r2SCAN+rVV10 gives MoAgPO4F2 [I-4, no. 82] a volume of 14 Å³ per atom.
DFT (r2SCAN) predicts that MoSc2O5 [P1, no. 1] has a volume of 12 Å³ per atom.
r2SCAN+rVV10 predicts that W2SnZrN6 [C2/c, no. 15] has a volume of 15 Å³ per atom.
DFT (r2SCAN) predicts that Mo4Si [R32, no. 155] has a volume of 15 Å³ per atom.
DFT (r2SCAN) gives Cr3NaK2H12 [C2/c, no. 15] a volume of 11 Å³ per atom.
DFT (r2SCAN) gives NbCa3O5 [P2_1/c, no. 14] a volume of 13 Å³ per atom.
When CuLaO3 (P4/mmm) is measured, the volume is 11.59 Å³/atom (diffraction). r2SCAN+U predicts that CuLaO3 [Pnma, no. 62] has a volume of 12 Å³ per atom.
DFT (r2SCAN) gives NbTi4N4 [I4/m, no. 87] a volume of 11 Å³ per atom.
r2SCAN+rVV10 predicts that NO5P [P6_3/m, no. 176] has a volume of 13 Å³ per atom.
r2SCAN+rVV10 predicts that PtCuGe2 [Pnnm] has a volume of 16 Å³ per atom.
DFT (r2SCAN) gives SnSr4O5 [P2_1, no. 4] a volume of 17 Å³ per atom.
DFT (r2SCAN) predicts that CoHfLaSi [P2_1/m, no. 11] has a volume of 20 Å³ per atom.
r2SCAN+rVV10 predicts that CoC4 [P-3m1, no. 164] has a volume of 8 Å³ per atom.
DFT (r2SCAN) predicts that Mo3AlN5 [P-31m, no. 162] has a volume of 10 Å³ per atom.
DFT (r2SCAN) gives ZnSiP2 [P-4m2] a volume of 19 Å³ per atom.
DFT (r2SCAN) gives WPt2O5 [P1, no. 1] a volume of 14 Å³ per atom.